| Formula | Symmetry | Method | V/N [Å³/atom] | expt. |
|---|---|---|---|---|
| ZnSiN2 | R-3m | GGA-PBE | 8.8 | - |
| AuCu3-type Pt$_{3}$Y | - | r²SCAN | 17.2 | volume = 16.93 Å³/atom (diffraction) |